First-principles data

| compound | space group | case | expt. | theory | result |
|---|---|---|---|---|---|
| BiSb3S2Se2Te2 | Pm | -1.2% uniaxial strain along [100] | - | r²SCAN+D3(BJ) | computed smallest direct gap 0.473 eV |
| VCo2Al intermetallic | P4/mmm | - | VCo2Al (Fm-3m): ordered moment = 0.92 μB (for Co) | GGA-PBEsol | density of states within about 0.4 eV of the Fermi level 0.864 states/eV per atom; spin polarisation near the Fermi level 46.72 %; largest spin moment on one atom 0.795 μB |
| Ni2CuAl4 | R-3m | - | - | HSE | computed band gap 0.0 eV |
| niobium chromium nitride Nb3CrN3 | Immm | - | - | DFT-LDA | density of states within about 0.2 eV of the Fermi level 0.457 states/eV per atom; largest spin moment on one atom 0.000 μB |